We ran DFT (PBEsol) on LiAg5In2Al4Se12 [I-4] and found that its cell volume per atom is 24.9 Å3/atom.
We ran r2SCAN+D3(BJ)-ATM on Li2InAlSe4 [I-42m] and found that its cell volume per atom is 24.0 Å3/atom.
When TaNi2Si2 [I4/mmm] is calculated with DFT-LDA, the cell volume per atom is 12.3 Å3/atom.
When CoRh2Au [I-4m2] is calculated with r2SCAN meta-GGA, the cell volume per atom is 14.2 Å3/atom.
When Cs3RbSe2 [P-4m2] (P = 0.5 GPa) is calculated with r2SCAN+D3(BJ)-ATM, the cell volume per atom is 46.1 Å3/atom.
When SrLa2AlO [P4/mmm] is calculated with DFT (PBEsol), the cell volume per atom is 25.0 Å3/atom.
When ZrTi2AgN [P4/mmm] (-1% uniaxial strain along [110]) is calculated with DFT (PBEsol), the cell volume per atom is 14.9 Å3/atom.
When AlBP2 [P-4m2] is calculated with PBEsol+D3(BJ), the cell volume per atom is 15.4 Å3/atom.
When CaAu3SnGe [P-6m2] is calculated with rev-vdW-DF2, the cell volume per atom is 22.7 Å3/atom.
We ran PET-OMAD-S (machine-learned potential) on Ti3TaIr2 [Cmmm] and found that its cell volume per atom is 15.1 Å3/atom.
We ran DFT (PBEsol) on In2AlP2As [I-4m2] (at 2 GPa) and found that its cell volume per atom is 23.8 Å3/atom.
When kesterite CuAgZnSnS4 is calculated with B3PW91, the cell volume per atom is 21.7 Å3/atom.
When Ga4AlP4As [I-4m2] is calculated with DFT (PBEsol), the cell volume per atom is 20.7 Å3/atom.
We ran rSCAN on TaRhCo [P6_3/mmc] (biaxially strained by -1.5% in the (0001) plane) and found that its cell volume per atom is 13.4 Å3/atom.
We ran DFT (PBEsol) on CsKNa2Te2 [P4mm] (-1.2% biaxial strain in the (110) plane) and found that its cell volume per atom is 36.4 Å3/atom.
When GeMoCSn [P-4m2] is calculated with r2SCAN meta-GGA, the cell volume per atom is 19.0 Å3/atom.
We ran r2SCAN meta-GGA on Au2HgSiS3Te [Cm] (biaxially strained by +1.5% in the (001) plane) and found that its cell volume per atom is 25.6 Å3/atom.
We ran HSE06 hybrid DFT on PbBi2SnO6 [R3] and found that its cell volume per atom is 16.2 Å3/atom.
When BaRa3Pd2O6 [C2] is calculated with HSE06 hybrid DFT, the cell volume per atom is 18.4 Å3/atom.
When potassium nitrite (KNO2) [Imm2] is calculated with vdW-DF3-opt2, the cell volume per atom is 18.0 Å3/atom. In experiments on KNO2 (Cm), the volume is 18.41 Å³/atom (diffraction).
We ran r2SCAN+D3(BJ)-ATM on NaLi2VS2Se2 [Cmm2] and found that its cell volume per atom is 30.5 Å3/atom.
When Mn2Mo [Fmmm] is calculated with SevenNet-l3i5 (machine-learned potential), the cell volume per atom is 12.7 Å3/atom.
When WNb2Rh3 [P4/mmm] is calculated with SevenNet-l3i5 (machine-learned potential), the cell volume per atom is 15.8 Å3/atom.
When YScCu2Ga2 [P-3m1] (P = 6 GPa) is calculated with vdW-DF-cx, the cell volume per atom is 16.6 Å3/atom.
We ran r2SCAN+D3(BJ) on Y2In2Se5S [Cm] (-1.5% uniaxial strain along [001]) and found that its cell volume per atom is 28.0 Å3/atom.
We ran r2SCAN meta-GGA on hexagonal chromium disilicide and found that its cell volume per atom is 11.6 Å3/atom. In the lab, it shows a volume of 12.02 Å³/atom (diffraction).
We ran r2SCAN meta-GGA on BaCa3Pd [I4mm] and found that its cell volume per atom is 39.9 Å3/atom.
We ran sX-LDA on YSc2InN4 [Cmmm] and found that its cell volume per atom is 12.1 Å3/atom.
We ran r2SCAN meta-GGA on MgRhSb [F-43m] and found that its cell volume per atom is 19.9 Å3/atom.
When Sr2BiSbO6 [R-3] is calculated with r2SCAN meta-GGA, the cell volume per atom is 14.8 Å3/atom.
When La3Ni2Au [P4/mmm] is calculated with HISS, the cell volume per atom is 23.9 Å3/atom.
When NbReMo2Se8 [Pmm2] is calculated with r2SCAN+D3(BJ), the cell volume per atom is 20.5 Å3/atom.